trigonal MnMgTlCl6 (P-3) was studied in HSE, where its calculated E_gap equals 1.56 eV.
Within r²SCAN, hexagonal SnAgTb (P63mc) (remark: 4f levels left out) is found to have a calculated E_gap of 0.00 eV.
Within r²SCAN, tetragonal Ir3Ti2Sc (P4/mmm) is found to have a calculated E_gap of 0.00 eV.
monoclinic RuTlBr6 (C2/m) was studied in HSE, where its calculated E_gap equals 1.24 eV.
monoclinic Zn5Pt2Ba5 (C2/m) was studied in r²SCAN, where its calculated E_gap equals 0.00 eV.
Sr2Co(PO4)2 (P21/c) was studied in HSE, where its calculated E_gap equals 4.94 eV.
PuSbTe (P4/nmm) was studied in HSE, where its calculated E_gap equals 0.00 eV.
NaEuBO3 (C2/m) was studied in HSE, where its calculated E_gap equals 2.30 eV.
tetragonal CmTeF (P4/nmm) was studied in HSE, where its calculated E_gap equals 1.31 eV.
Within HSE, Cs4ScNp3S8 (R-3m) is found to have a calculated E_gap of 1.10 eV.
Within r²SCAN, orthorhombic Mg2TeS4 (Fdd2) is found to have a calculated E_gap of 1.40 eV.
Within HSE, LaAuOS (Cmme) is found to have a calculated E_gap of 1.60 eV.
monoclinic Ce2TlK3S6 (C2/m) was studied in r2SCAN+rVV10, where its calculated E_gap equals 0.45 eV.
Within GW (G₀W₀@r2SCAN), triclinic MgGe2O5 (P-1) is found to have a calculated E_gap of 5.57 eV.
orthorhombic Ru6NbY5 (Immm) was studied in r²SCAN, where its calculated E_gap equals 0.00 eV.
Within r²SCAN, orthorhombic Al2Cu3La (Cmmm) is found to have a calculated E_gap of 0.00 eV.
tetragonal AuPt3Y2Si4 (P-4m2) was studied in r²SCAN, where its calculated E_gap equals 0.00 eV.
Within HSE, rhombohedral CaGeTe2 (R-3m) is found to have a calculated E_gap of 2.08 eV.
Within HSE, triclinic AlYBa2Se5 (P-1) is found to have a calculated E_gap of 2.53 eV.
trigonal Ca2MgC3O9 (P31c) was studied in HSE, where its calculated E_gap equals 6.69 eV.
Within HSE, monoclinic Mn3CaP2 (C2/m) is found to have a calculated E_gap of 0.00 eV.
rhombohedral NpH2Br (R-3m) was studied in HSE, where its calculated E_gap equals 2.67 eV.
cubic Zn3Sc3O (Fd-3m) was studied in r²SCAN, where its calculated E_gap equals 0.00 eV.
C16H14N4NiO6S4 (P-1) was studied in HSE, where its calculated E_gap equals 2.63 eV.
Within r²SCAN, trigonal In2Zr4CN (P-3m1) is found to have a calculated E_gap of 0.00 eV.
Within HSE, triclinic C12H7ClFN3 (P-1) is found to have a calculated E_gap of 3.27 eV.
Experiment gives Bi0.5Y0.5VO4 (alloy, I41/amd) a band gap of 2.7 eV (diffuse reflectance onset). Within GW (G₀W₀@r2SCAN), YBiV2O8 (I-4m2) is found to have a calculated E_gap of 4.61 eV.
rhombohedral K2PbSe2O8 (R-3m) was studied in r²SCAN, where its calculated E_gap equals 4.32 eV.
Within r²SCAN, VMn3P4 (Pm) is found to have a calculated E_gap of 0.00 eV.
Within HSE, triclinic C16H16ClN3O4 (P-1) is found to have a calculated E_gap of 4.35 eV.
monoclinic C8H4CaO4 (P21/c) was studied in HSE, where its calculated E_gap equals 5.16 eV.
Within HSE, triclinic C9H7Cl2NO (P-1) is found to have a calculated E_gap of 2.70 eV.